Simulation summary

trigonal ordered Ba0.5Sr0.5Fe2O4 in P-31m, no. 162 by r²SCAN+U → calculated smallest valence-to-conduction band separation at the same k-point 3.66 eV
rhombohedral Hf3Co8Ga in R3m, no. 160 by r2SCAN meta-GGA → density 11.25 g/cm³, energy relative to competing phases 58 meV/atom, cohesive energy (E_coh) 5.23 eV/atom, DOS at EF 0.87 per eV per atom
TaMn2B4 in Immm, double counting: fixed, kelvin: 600 by r²SCAN+DMFT at 600 K with a fixed double counting, paramagnetic → paramagnetic DMFT band gap 0.0 eV, maximum root-mean-square z component of the instantaneous local moment in DMFT 2.36 μ_B
tetragonal Th2Ni2Pd in P4/mbm, no. 127 by r2SCAN meta-GGA → magnetization M 0.00 μB per atom
monoclinic Fe8Co2Cu in C2/m, no. 12, (51-1)-oriented surface by r2SCAN meta-GGA → electron work function 4.78 eV
orthorhombic KSrPS4 in Pnma, no. 62 by HSE06 hybrid DFT → calculated E_gap 3.73 eV [experimental value: band gap = 3.92 eV (orthorhombic, TlEuPS4 type, powder, 300 K, UV-vis diffuse reflectance)]
hexagonal Nb7Ru6B8 in P6/m, no. 175 by the RPA on the volume (on r²SCAN's orbitals) → equilibrium volume V0 within the random phase approximation (RPA) 11.71 Å^3/atom
Sc2Re2B2C in C2/m, (11-2) surface by r2SCAN meta-GGA → surface energy σ 2.47 J/m^2
AgInTeSe in Cc, (11-1) surface by r²SCAN+rVV10 → surface energy σ 0.42 J/m^2
C5A3 (pentacalcium trialuminate) by r2SCAN meta-GGA → enthalpy of formation -3.31 eV/atom
Ti3ZnC2 in P63/mmc by r2SCAN meta-GGA → K0 155 GPa
tetragonal HoCu4Al8 in I4/mmm, no. 139 by r2SCAN meta-GGA → critical tensile strain εc at peak stress 32 %, ideal tensile strength along the c axis 17.3 GPa